DFT-LDA run on Y2TeS (P63/mmc) finished: atomic volume = 23.2 Å^3/atom
HSE06 hybrid DFT run on cubic PdMnFe₂ (Fm3̄m, No. 225) (remark: doubtful: the cells may be in different spin or electronic states, so their differences needn't come from the stated change) finished: atomic volume = 14.6 Å^3/atom
r2SCAN+rVV10 run on C4H6I2N2Zn (Cmcm), at 4 GPa finished: atomic volume = 13.4 Å^3/atom; vs experiment: C4H6I2N2Zn (Cmcm) at ambient pressure: volume 17.37 Å³/atom (220 K, diffraction)
GGA-PBEsol run on L10 iron platinum finished: atomic volume = 13.4 Å^3/atom; vs experiment: volume 13.70 Å³/atom (diffraction)
GGA-PBEsol run on Ti3Te4 (C2/m) finished: atomic volume = 22.8 Å^3/atom
B3PW91 run on orthorhombic In₄PAsSb₂ (Amm2, No. 38), at 1 GPa finished: atomic volume = 30.5 Å^3/atom
r2SCAN meta-GGA run on tetragonal TiZrHfSiSe₈ (I4̄, No. 82) finished: atomic volume = 22.6 Å^3/atom
r2SCAN+rVV10 run on C6H18Cr2N12 (R-3), +0.8% uniaxial strain along [1-100] finished: atomic volume = 10.0 Å^3/atom
r2SCAN meta-GGA run on orthorhombic SnAg₂S₂Te (Cmc2₁, No. 36), +0.5% strain applied along the [100] axis finished: atomic volume = 27.3 Å^3/atom
rev-vdW-DF2 run on hexagonal SnCdSSe (P6₃mc, No. 186) finished: atomic volume = 29.8 Å^3/atom
r2SCAN meta-GGA run on famatinite-type In₀.₇₅Ga₀.₂₅As finished: atomic volume = 27.0 Å^3/atom
GGA-PBEsol run on Hf3Fe (Cmcm), +2% biaxial strain in the (001) plane finished: atomic volume = 19.0 Å^3/atom
rev-vdW-DF2 run on trigonal Sn₅S₇ (P3̄m1, No. 164) finished: atomic volume = 23.4 Å^3/atom
r2SCAN+D4 run on cubic krypton difluoride (Fm3̄m, No. 225), at 4 GPa finished: atomic volume = 16.5 Å^3/atom
SevenNet-l3i5 (machine-learned potential) run on tetragonal Cu₂Ga₂Sr₃O₅Se₂ (I4/mmm, No. 139) finished: atomic volume = 15.5 Å^3/atom
PET-MAD-S 1.6 (machine-learned potential) run on monoclinic W₂InCuO₈ (C2/c, No. 15) finished: atomic volume = 11.6 Å^3/atom; vs experiment: volume 11.68 Å³/atom (diffraction)
PBEsol+D3(BJ) run on orthorhombic SnAg₂Se₂Te (Cmc2₁, No. 36) finished: atomic volume = 27.8 Å^3/atom
r2SCAN meta-GGA run on monoclinic Ge₄Sn₄S₂Te₅Se (P2/m, No. 10), (001)-plane biaxial strain: +3% (remark: doubtful) finished: atomic volume = 27.7 Å^3/atom
PBE0 run on rhombohedral NaSbTe₂ (R3m, No. 160) finished: atomic volume = 31.9 Å^3/atom
GGA-PBEsol run on orthorhombic Al₃Co₃Nb₂TaLi₃ (Imm2, No. 44), Imm2 site ordering, fraction of unlike pairs = 100% finished: atomic volume = 12.8 Å^3/atom
DFT-LDA run on trigonal Na₂AgCl₃ (P3̄m1, No. 164) finished: atomic volume = 20.0 Å^3/atom
OFR2 run on MnAl6Si2 (P-62m) finished: atomic volume = 15.1 Å^3/atom
r2SCAN meta-GGA run on cubic IrRuHf₂ (Fm3̄m, No. 225) (remark: doubtful) finished: atomic volume = 17.1 Å^3/atom
SevenNet-0 (machine-learned potential) run on tetragonal Mo₃Ti₅ (P4/mmm, No. 123) finished: atomic volume = 16.0 Å^3/atom